DFT results

When the zinc chromium selenide ZnCr2Se4 (Fd-3m, no. 227) is calculated with hybrid DFT (HSE06), the atomic volume is 21.0 Å3/atom. We ran r²SCAN+rVV10 on calcium gadolinium oxoborate (Cm, no. 8) and found that its polycrystalline shear modulus G is 43.4 GPa, its E_iso is 115 GPa, its Poisson's ratio (polycrystalline average) is 0.328, its second-order elastic constant C11 is 178 GPa, its second-order elastic constant C12 is 72.7 GPa and its second-order elastic constant C13 is 89.3 GPa. When the strontium tin selenide Sr2SnSe5 (P21212, no. 18) is calculated with HSEsol, the unit cell dimension a is 12.001 Å, the cell length b is 16.455 Å and the lattice parameter c is 8.570 Å. Measurements on it find a = 12.057, b = 16.583, c = 8.639 Å (293 K, diffraction, on the paper's own axes). We ran PBE+U on zircon dysprosium orthovanadate and found that its compression modulus is 129 GPa. Experimentally, it has a bulk modulus of 140 GPa (from the elastic constants). We ran PBE0 on rock-salt lithium iodide and found that its second-order elastic constant C33 is 34.4 GPa, its second-order elastic constant C44 is 15.2 GPa and its second-order elastic constant C66 is 15.2 GPa. As measured, LiI (Fm-3m) has a C44 of 14.07 GPa (NaCl structure, single crystal, 298 K, adiabatic, ultrasonic). When orthoferrite TbFeO3 is calculated with DFT-LDA, the atomic volume is 9.9 Å3/atom. When it is measured, the volume is 11.39 Å³/atom (diffraction). When filled skutterudite PrFe4P12 is calculated with BEEF-vdW (remark: 4f moments left out), the spin magnetic moment of Fe is 0.00 Bohr magnetons. When green phase Y-211 is calculated with DFT-LDA (remark: of the electrons alone, at long wavelengths), the index of refraction is 2.85 and the birefringence is 0.878. We ran r²SCAN+D4 on B20 manganese silicide and found that its atomic volume is 11.7 Å3/atom. Measurements on MnSi (P213) find a volume of 11.82 Å³/atom (diffraction). When rock-salt barium monotelluride (Fm-3m, no. 225) (r2SCAN+rVV10 optimized structure) is calculated with LC-ωPBE, the calculated energy gap is 6.63 eV. When C1b MnPtSn is calculated with RPBE, the atomic volume is 20.6 Å3/atom. When MnPtSn (F-43m) is measured, the volume is 20.47 Å³/atom (diffraction). When spinel LiTi2O4 (Fd-3m) is calculated with HSEsol, the net spin moment is 0.14 μ_B/atom. When face-centered cubic elemental rhodium is calculated with optB86b-vdW, the compression modulus is 278 GPa. Measurements on it find a bulk modulus of 264 GPa (fcc, ultrasound). We ran PBE0 on A15 triniobium germanide (Pm-3n, no. 223) and found that its atomic volume is 16.8 Å3/atom. Experimentally, Nb3Ge (Pm-3n) has a volume of 17.25 Å³/atom (diffraction). We ran optB86b-vdW on A15 trichromium silicide and found that its net spin moment is 0.00 μ_B/atom. We ran MS2 on chromium diantimonide (Pnnm, no. 58) and found that its unit cell dimension a is 5.973 Å, its cell length b is 6.871 Å and its lattice parameter c is 3.289 Å. Experimentally, CrSb2 (Pnnm) has a = 6.027, b = 6.874, c = 3.272 Å (diffraction, on the paper's own axes). We ran PBE+D3 on NbS2Cl2 (C2/m) and found that its formation energy from the elements is -1.12 eV/atom. When orthorhombic barium dihydride is calculated with r²SCAN+D3, the atomic volume is 18.2 Å3/atom. In experiments on it, the volume is 18.54 Å³/atom (diffraction). When monoclinic ZrO2 (P21/c) is calculated with LAK, the atomic volume is 12.2 Å3/atom. Experimentally, ZrO2 (P21/c) has a volume of 11.70 Å³/atom (diffraction). We ran revPBE on samarium monoaluminate (Pnma, no. 62) and found that its compression modulus is 171 GPa. Measurements on it find a bulk modulus of 198 GPa (perovskite, isotropic aggregate). When perovskite potassium trifluoromagnesate is calculated with DFT (PBE), the second-order elastic constant C33 is 121 GPa, the second-order elastic constant C44 is 43.7 GPa and the second-order elastic constant C66 is 43.7 GPa. When it is measured, the C44 is 50 GPa (298 K, ultrasonic pulse superposition). When rock-salt HfC (Fm-3m) is calculated with BEEF-vdW, the second-order elastic constant C33 is 517 GPa, the second-order elastic constant C44 is 170 GPa and the second-order elastic constant C66 is 170 GPa. In the lab, HfC (Fm-3m) shows a C44 of 180 GPa (B1 NaCl, 298 K). We ran PBE+D3 on Ag5IO6 (R-3c) and found that its atomic volume is 13.7 Å3/atom. Experimentally, it has a volume of 13.63 Å³/atom (diffraction). When NbCo3 (P63mc) is calculated with PBE+D3, the spin magnetic moment of Nb is 0.21 Bohr magnetons and the spin magnetic moment of Co is 1.38 Bohr magnetons.